First-principles data

When trigonal Ir2RhAg in P3m1 is calculated with PBEsol, the volume is 14 Å³/atom.

When In2Al2P3As in P3m1 is calculated with GFN1-xTB (tight binding), the volume is 24 Å³/atom.

When FeB-type TiB is calculated with PBE, the volume is 11 Å³/atom. As measured, it has a volume of 10.67 Å³/atom (diffraction).

We ran revPBE+D3(BJ) on BN in Fm-3m and found that its volume is 5 Å³/atom. Experimentally, BN (F-43m) has a volume of 5.91 Å³/atom (diffraction).